DFT results

[LDA+SOC] tetragonal Ba2OTe (#129), +1.5% shear, axes [001] and [100]: calculated E_gap = 1.43 eV [measured: Ba2OTe (P4/nmm): optical gap = 2.93 eV (for light polarised perpendicular to c, at an unstated temperature, by optical absorption, on a thin flake of a single crystal)]
[r2SCAN+SOC] tetragonal TiAuSi2 (#123): calculated E_gap = 0.00 eV
[HSE06+D3(BJ)] monoclinic HfTiSe2Te2 (#6), +1% (100) biaxial strain: calculated E_gap = 0.00 eV
[PBEsol] monoclinic Sn5GeSi3C3 (#8), +1% (010) biaxial strain: calculated E_gap = 0.00 eV
[HSE06] tetragonal Ba2SrAu (#123): calculated E_gap = 0.00 eV
[RS-DDH] cotunnite HfO2 (#62), -2.4% (001) biaxial strain: calculated E_gap = 5.08 eV [measured: unstrained HfO2 (phase not stated): band gap = 5.6 eV]
[MN15-L] beta-GaSe (P63/mmc), +1% biaxial strain in the (10-10) plane: calculated E_gap = 1.64 eV [measured: unstrained GaSe (P63/mmc): band gap = 1.92 eV (powder, diffuse reflectance)]
[HSE03] tetragonal LaAgGa6 (#123): calculated E_gap = 0.00 eV
[HISS] GeZr2S3Se3 (P3m1), +1.5% biaxial strain in the (10-10) plane: calculated E_gap = 0.74 eV
[HSE06] trigonal HgZn2SeTe2 (#156): calculated E_gap = 0.49 eV
[LC-ωPBE] RbPbIrH6 (F-43m): calculated E_gap = 7.86 eV
[r2SCAN] BaSr3Mg2Sb4 (Cm): calculated E_gap = 1.26 eV